Hg2AsCl2 (C2/m): calculated and measured properties

Volume: experiment: 25.18 Å³/atom (diffraction) | calculated: r2SCAN 26.07 Å³/atom; r²SCAN+rVV10 25.38 Å³/atom; PBE 27.56 Å³/atom